DFT results

Ru2CO (P-6m2, hexagonal) by PBEsol → V/N 10 Å³ per atom
Fe6ZrSi6 (P6/mmm, hexagonal) by PET-OMat-S (machine-learned potential) → V/N 12 Å³ per atom
SiGe (P1, triclinic), at 2.5 GPa by GFN1-xTB (tight binding) → lowest zone-centre optic mode frequency (negative when imaginary) 77.02 cm-1
hexagonal ZnTe (P63mc, hexagonal), +2.4% biaxial strain in the (0001) plane by PBE → unit-cell parameter a 4.465 Å, c 7.091 Å, ρ 5.236 g/cm³, average nearest-neighbor distance ⟨dNN⟩ 2.686 Å, shortest center-to-vertex distance in the Zn coordination polyhedron 2.686 Å, distance from Zn to its farthest first-shell neighbor 2.717 Å; vs experimental value: unstrained ZnTe (P63mc): a = 4.27, c = 6.99 Å (diffraction); unstrained ZnTe (sphalerite, F-43m): density = 5.668 g/cm³
cubic Sb2Pb2O7, -1% uniaxial strain along [110] by PET-OMAD-S (machine-learned potential) → E_strained − E_unstrained 0.764 meV per atom, axial stress under uniaxial loading (tensile positive) -1.755 GPa
In2PBi (R3m, rhombohedral), -2.4% uniaxial strain along [11-20] by vdW-DF → DOS within ~0.2 eV of EF 0.203 states/eV per atom, average Fermi velocity 3.668 10⁵ m/s, E_strained − E_unstrained 1.978 meV per atom, axial stress under uniaxial loading (tensile positive) -0.811 GPa
BePbF4 (Pnma), at 0.5 GPa by rev-vdW-DF2 → electron effective mass 0.79 m₀
InLiF2 (P4/mmm, tetragonal) by PBEsol → V/N 16 Å³ per atom
MoSnO5 (P21/m, monoclinic), -0.8% biaxial strain in the (001) plane by rev-vdW-DF2 → E_strained − E_unstrained 1.471 meV per atom, mean biaxial stress (tension positive) -2.103 GPa
Ga4As3Bi (Pmm2, orthorhombic) by GFN1-xTB (tight binding) → V/N 27 Å³ per atom
Sn2Hg2Se3Te (Pmmm) by LDA (remark: doubtful: it includes the strain energy of another functional's geometry) → E_form -0.2 eV/atom
Hf5SiN8 (F-43m, cubic) by HSE06@PBE → theoretical band gap 2.2 eV
LiNaS2 (P63/mmc, hexagonal) by PBEsol → electron effective mass 0.37 m₀
Si2N2O (Cmc21, orthorhombic), +2.4% uniaxial strain along [010], other dimensions held by PBE (remark: without LO-TO splitting) → highest Γ-point phonon frequency 1033 cm-1
Bi3Ga2In (P3m1, trigonal) by PBE → V/N 36 Å³ per atom
Zr3MoN4 (Cmmm), at 6 GPa by MACE-MPA-0 (machine-learned potential) → V/N 12 Å³ per atom